Formula & Symmetry & Theory & Formation energy [eV/atom] & lab value \\
\hline
Heusler Ru2TiSi & - & r²SCAN+D3 & -1.01 & - \\
Cs2ZnGe3Te8 & P212121 & r²SCAN, corrected for spin-orbit coupling & -0.50 & - \\
NaBO2 & R-3c & DFT-HSE06 & -2.34 & formation enthalpy = -234 kcal/mol (polycrystal, 298 K, solution calorimetry) \\
Ga2SnGeS6 & Fdd2, orthorhombic & DFT-HSE06 & -0.56 & - \\
MoPt2-type VPt2 & Immm & BEEF-vdW & -0.51 & formation enthalpy = -0.3856 eV/atom (direct synthesis calorimetry at 1473 K) \\
tetragonal thallium monoselenide & - & HSEsol & -0.33 & formation enthalpy = -61.3 kJ/mol, or -0.318 eV/atom (298 K) \\
Ni3Sn4 & C2/m, monoclinic & r²SCANh & -0.19 & formation enthalpy = -168 kJ/mol, or -0.249 eV/atom (298 K) \\
Ba3Ho2P4S16 & Pbcn, orthorhombic & r²SCAN+D4 & -1.40 & - \\
α-diplatinum silicide & - & PBE+D3 & -0.73 & formation enthalpy = -213.4 kJ/mol \\
theta-copper dialuminide & I4/mcm, tetragonal & rVV10 & -0.14 & formation enthalpy = -9.75 kcal/mol (298 K) \\
Li2WO3(TeO3) & P2_1/c, monoclinic & BEEF-vdW & -1.91 & - \\
Bi2I4O13 & P212121 & HSE06, corrected for spin-orbit coupling & -0.40 & - \\